Calculated properties

[HSE06 hybrid DFT] Ag2ZnO2 [No. 92]: calculated band gap = 1.3 eV
[HSE06 hybrid DFT] γ-tungsten trioxide: calculated band gap = 2.9 eV [measured: band gap = 2.8 eV (monoclinic)]
[GW (G0W0 from r2SCAN)] TiCl2 (titanium dichloride) [No. 194]: calculated band gap = 1.3 eV
[HSE06 hybrid DFT] wurtzite BeTe [P63mc]: calculated band gap = 2.9 eV [measured: BeTe (F-43m): band gap = 2.8 eV (indirect)]
[r2SCAN meta-GGA] zinc-blende indium antimonide [No. 216] (remark: without spin-orbit coupling): calculated band gap = 0.0 eV [measured: band gap = 0.18 eV (sphalerite, at Γ)]
[DFT (PBEsol)] YSc2Se3 [No. 164]: calculated band gap = 0.0 eV
[HSE06 hybrid DFT] Cs4CdTe3 [No. 198]: calculated band gap = 2.8 eV
[HSE06 hybrid DFT] In4C6Te5 [No. 156]: calculated band gap = 0.1 eV
[HSE06 hybrid DFT] Bi12WMo3Te2O36 [No. 1]: calculated band gap = 2.9 eV
[HSE06 hybrid DFT] Tl4MgNb2O8 [No. 162]: calculated band gap = 3.2 eV
[r2SCAN meta-GGA] LuZrCdTl5 [P4mm]: calculated band gap = 0.0 eV
[HSE06 hybrid DFT] GaAlN2 [Pmc21]: calculated band gap = 4.4 eV
[HSE06 hybrid DFT] SnS (tin monosulfide) [No. 198]: calculated band gap = 2.0 eV [measured: SnS (orthorhombic, Pnma): band gap = 1.07 eV (ceramic)]
[HSE06 hybrid DFT] Ag2CdSnSe4 [No. 7]: calculated band gap = 1.0 eV
[HSE06 hybrid DFT] zircon-type neodymium phosphate (remark: 4f levels left out): calculated band gap = 7.4 eV
[r2SCAN meta-GGA] NbMoSi2N5 [No. 156]: calculated band gap = 0.0 eV
[r2SCANh] Pb4La4Ti7O24 [No. 139]: calculated band gap = 2.5 eV
[HSE06+D3] RuOCl2 [No. 71]: calculated band gap = 2.1 eV
[HSE06 hybrid DFT] Mg2Mn(CN2)3 [No. 12]: calculated band gap = 4.1 eV
[HSE06 hybrid DFT] As2O2S [No. 1]: calculated band gap = 3.2 eV
[HSE06 hybrid DFT] Ca2CdSb2 [No. 6]: calculated band gap = 0.5 eV
[HSE06 hybrid DFT] Na8Pd4TeS7 [No. 6]: calculated band gap = 1.7 eV
[HSE06 hybrid DFT] Si3C4 [No. 33]: calculated band gap = 1.4 eV
[HSE06 hybrid DFT] Rh2O3 (rhodium(III) oxide) [No. 206]: calculated band gap = 1.9 eV [measured: Rh2O3 (I, R-3c): band gap = 1.4 eV]